Calculated properties

With hybrid DFT (HSE06), we obtain for ordered AlSb$_{0.6}$As$_{0.4}$ (space group Cm) a calculated E$_g$ of 1.7 eV. Calculations on ZnSnN2 (space group R3m) with DFT (r2SCAN) (remark: doubtful) yield a c-axis κ$_{lat}$ at 300 K of 32.71 W/mK. Calculations on hexagonal CsVCl3 (space group P63/mmc) with hybrid DFT (HSE06) (remark: not the ground state) yield a magnetic moment of 0.6 μ_B/atom. With DFT (r2SCAN), we obtain for SrCaSb (space group I4/mmm) (P = 6 GPa) a frequency of the lowest Γ-point optical mode (negative values denote imaginary frequencies) of 69.98 cm⁻¹. With DFT-PBEsol, we obtain for InNbO$_4$ (space group Cmcm) a cell volume per atom of 15 Å³ per atom. In experiments on InNbO4 (P2/c), the volume is 11.96 Å³/atom (diffraction). Calculations on Ta$_2$VC$_3$ (space group P$\bar{3}$m1) with DFT (r2SCAN) yield a cell volume per atom of 10 Å³ per atom. Calculations on Sr$_2$IrH$_5$ (space group I4mm) (+2.4% uniaxial strain parallel to [001]) with PET-OMAD-S (machine-learned potential) (remark: without LO-TO splitting) yield a maximum zone-center phonon frequency (no LO-TO splitting) of 1920 cm⁻¹. With DFT-PBEsol, we obtain for ordered K$_{0.5}$Na$_{0.5}$BaBr$_3$ (space group R3) a cell volume per atom of 38 Å³ per atom. With DFT (LDA), we obtain for Zn3CdSSe3 (space group R3m) (remark: doubtful) a DOS near E$_F$ (about ±0.2 eV) of 0.350 states/eV per atom. Calculations on Lu$_3$Cu$_2$AgO$_6$ (space group C2/m) with hybrid DFT (HSE06) yield a ΔH$_f$ of -2.4 eV atom⁻¹. With r²SCAN+SOC, we obtain for Ta2VN3 (space group Cm) a DOS near E$_F$ (about ±0.2 eV) of 0.055 states/eV per atom. With hybrid DFT (HSE06), we obtain for Ag3PS4 (space group Pmn21) a cell parameter a of 7.753 Å, a unit-cell edge length b of 6.882 Å, a c-axis lattice parameter of 6.595 Å, a ρ$_{calc}$ of 4.557 g/cm3 and a mean nearest-neighbour distance of 2.239 Å. Experimentally, it has a = 7.647, b = 6.858, c = 6.506 Å (diffraction, on the paper's own axes).